{"formula": "La4CoO7", "sg": "C2/m", "xc": "PBE+U", "largest atomic spin magnetic moment [Bohr magnetons]": 2.560}
{"formula": "Si", "case": "2D sheet", "xc": "GGA-PBE", "E_vac − EF [eV]": 4.67}
{"formula": "Co2PtPdNi4", "sg": "Pmmm", "xc": "GGA-PBEsol", "ΔHf [eV per atom]": 0.00}
{"formula": "Sn", "sg": "Pm-3m", "xc": "DFT-LDA", "mean density of states in a window of roughly ±0.2 eV centred on EF [states/eV per atom]": 0.545, "avg. Fermi velocity vF [10⁵ m/s]": 13.43, "polycrystalline shear modulus in the Voigt-Reuss-Hill approximation [GPa]": 16.49, "Young's modulus (Voigt–Reuss–Hill average) [GPa]": 45.22, "stiffness matrix element C11 [GPa]": 131.2, "stiffness matrix element C12 [GPa]": 21.96, "expt.": "Sn (I41/amd): Young's modulus = 50 GPa (293 K, annealed); Sn (tetragonal, I41/amd): shear modulus = 18 GPa (298 K)"}
{"formula": "Sr2MnVO6", "sg": "P4/mmm", "xc": "GGA-PBEsol", "ΔHf [eV per atom]": -2.63}
{"formula": "Al2NP", "sg": "P-6m2", "xc": "HSE", "calculated minimum vertical band gap [eV]": 2.189}
{"formula": "CuInO2", "sg": "R3m", "case": "at 1.5 GPa", "xc": "GGA-PBEsol", "V/N [Å3/atom]": 13.3, "expt.": "CuInO2 (R-3m) at ambient pressure: volume = 13.60 Å³/atom (diffraction)"}
{"formula": "Ti2CN", "sg": "Pmm2", "case": "+2.4% biaxial (100) strain at constant perpendicular cell length", "xc": "GGA-PBE", "⟨dNN⟩ [Å]": 2.211, "smallest first-neighbour distance of nitrogen [Å]": 2.206, "longest N bond length in the first coordination shell [Å]": 2.219}
{"formula": "CaSrZr2O6", "sg": "Cmmm", "xc": "rigid-ion Morse (force field)", "remark": "without LO-TO splitting", "highest-frequency Γ mode without LO–TO splitting [1/cm]": 880}
{"formula": "RbBiO2", "sg": "R-3m", "xc": "PBE+D3(BJ)", "lowest optical-branch frequency at the BZ center (negative for an imaginary mode) [1/cm]": 38.02}
{"formula": "RbFePBr", "sg": "Cc", "case": "+1% uniaxial strain parallel to [001]", "xc": "GGA-PBE", "remark": "doubtful", "V/N [Å3/atom]": 29.4}
{"formula": "InScN2", "sg": "R3m", "xc": "PET-OMat-S (machine-learned potential)", "V/N [Å3/atom]": 15.4}
{"formula": "KTaO3", "sg": "R-3", "xc": "GGA-PBE", "directionally averaged hole effective mass (harmonic mean) [m_0]": 2.312}
{"formula": "rhombohedral LaGaO3", "sg": "R-3c", "case": "under biaxial strain of -0.75% in the (0001) plane", "xc": "GGA-PBEsol", "remark": "doubtful", "directionally averaged hole effective mass (harmonic mean) [m_0]": 1.281}
{"formula": "ordered Zr0.5Ti0.5Ir2", "sg": "F-43m", "case": "at 15 GPa", "xc": "PET-OMAD-S (machine-learned potential)", "V/N [Å3/atom]": 15.3}
{"formula": "Ga2PAs", "sg": "P3m1", "xc": "GGA-PBE", "V/N [Å3/atom]": 22.2}
{"formula": "W3GeSi5", "sg": "Cm", "xc": "GGA-PBEsol", "V/N [Å3/atom]": 13.7}
{"formula": "AuAgMg2", "sg": "Fm-3m", "xc": "GGA-PBEsol", "V/N [Å3/atom]": 17.4}
{"formula": "ordered Si0.5Sn0.5", "sg": "I-4m2", "xc": "DFT-LDA", "mean density of states in a window of roughly ±0.2 eV centred on EF [states/eV per atom]": 0.395, "avg. Fermi velocity vF [10⁵ m/s]": 12.62}
{"formula": "LiSbS2", "sg": "P-3m1", "xc": "GGA-PBE", "B0 [GPa]": 42}
{"formula": "Ge2BiSbTe5", "sg": "Cm", "case": "under biaxial strain of +1% in the (010) plane", "xc": "GGA-PBE", "longest Te bond length in the first coordination shell [Å]": 3.553, "strain along the (010) plane normal [%]": -0.097}
{"formula": "SrCaH4", "sg": "Pmn21", "case": "on the lattice of BaCaH4", "xc": "GGA-PBE", "⟨dNN⟩ [Å]": 2.424, "mean Sr-site bond distance (CN = 9) [Å]": 2.646}
{"formula": "ordered Hf0.25Zr0.75O2", "sg": "P1", "xc": "GGA-PBE", "remark": "doubtful", "directionally averaged hole effective mass (harmonic mean) [m_0]": 2.507}
{"formula": "YTlO3", "sg": "R32", "xc": "GGA-PBE", "stiffness matrix element C13 [GPa]": 86.68, "stiffness matrix element C33 [GPa]": 151.9, "stiffness matrix element C44 [GPa]": 33.88, "Poisson's ratio (Voigt–Reuss–Hill average)": 0.359, "aggregate compressional wave velocity VP [km/s]": 4.801, "isotropic aggregate VS [km/s]": 2.251}